Calculated properties

- MgSc2Se2Te2 (P1, no. 1), constrained to the MgGa2Se2Te2 lattice: HSE06 computed lowest direct bandgap 2.480 eV
- rock-salt CdS (Fm-3m, no. 225): HISS computed lowest direct bandgap 3.493 eV; vs measured: CdS (greenockite, P63mc): band gap 2.4 eV
- beta-GaS, strained +3.38% in shear between [1-100] and [11-20]: PBEsol+D3 computed lowest direct bandgap 1.548 eV; vs measured: unstrained GaS (P63/mmc): smallest direct gap 2.79 eV (powder, diffuse reflectance)
- CaInSnH (P3m1, no. 156): HSE06 computed lowest direct bandgap 1.424 eV
- Li5NBr2 (Immm, no. 71), at a pressure of 8 GPa: HSE06 computed lowest direct bandgap 3.519 eV
- TiSi3C4 (P3m1, no. 156), uniaxial [1-100] strain of +1.6%: HSE06 computed lowest direct bandgap 2.230 eV
- ordered Ag2ZnSiSe1.5S2.5 (P1, no. 1), uniaxial [100] strain of +4.5%: HSE06 computed lowest direct bandgap 2.470 eV
- ordered Mg0.5Hg0.5Se (I-42d, no. 122), uniaxial [001] strain of -2%: PBEsol computed lowest direct bandgap 0.680 eV